ramsdellite MnO2 (space group Pnma), (100) surface, 18.1 Å film by HSEsol (remark: not the ground state; doubtful: the step to a band edge, which was taken from another method's bands, may not hold here) -> calculated bandgap energy 1.67 eV [experiment: bulk MnO2 (P42/mnm): band gap = 0.26 eV (powder)]